Li2In2GeS6 (Cc); r²SCANh; calculated least direct gap 3.14 eV [experiment: band gap = 3.45 eV]
Cu2ZnSnS4 (I-4); AM05; calculated least direct gap 0.18 eV
FeV2O4 (Fd-3m); B3LYP; calculated least direct gap 2.33 eV
β-NaFeO2; r²SCAN+U; calculated least direct gap 3.57 eV
scacchite (MnCl2) (R-3m, no. 166); PBEsol; calculated least direct gap 1.96 eV
Li2ZnGe (F-43m), on the r2SCAN structure; r²SCANh; calculated least direct gap 1.41 eV
Y3Al5O12 garnet, on the r2SCAN structure; G0W0 from r²SCAN; calculated least direct gap 7.42 eV [experiment: optical gap = 6.2 eV (garnet, approximate, ultraviolet absorption)]
chalcostibite CuSbS2; optB88-vdW; calculated least direct gap 0.85 eV [experiment: smallest direct gap = 1.6 eV (300 K, optical absorption)]
karrooite (MgTi2O5), on the r2SCAN structure; CAM-B3LYP; calculated least direct gap 7.65 eV [experiment: band gap = 3.4 eV (pseudobrookite)]
Nd10OSe14 (I4_1/acd, no. 142), on the r2SCAN+rVV10 structure; TASK (remark: 4f levels left out); calculated least direct gap 2.40 eV
RbSc(SeO3)2 (P6_3mc, no. 186); PBE; calculated least direct gap 4.20 eV [experiment: optical gap = 4.9 eV (298 K, UV-vis diffuse reflectance)]
Be3Al2Si6O18 (P6/mcc); HSEsol; calculated least direct gap 7.36 eV [experiment: band gap = 8.9 eV (single crystal, 300 K, estimate from VUV reflection and luminescence excitation spectra)]
pyrite-type ZnS2; r²SCANh; calculated least direct gap 2.73 eV
alpha-SrAl2O4, on the r2SCAN structure; an optimally tuned hybrid with spin-orbit coupling; calculated least direct gap 7.83 eV [experiment: optical gap = 6.5 eV (onset of fundamental absorption in VUV spectra)]
Rb2CuVS4 (Fddd, no. 70), on the r2SCAN+rVV10 structure; r²SCAN0; calculated least direct gap 3.47 eV
LiBa4Ga5Se12 (P-421c), on the r2SCAN+rVV10 structure; r²SCANh; calculated least direct gap 3.04 eV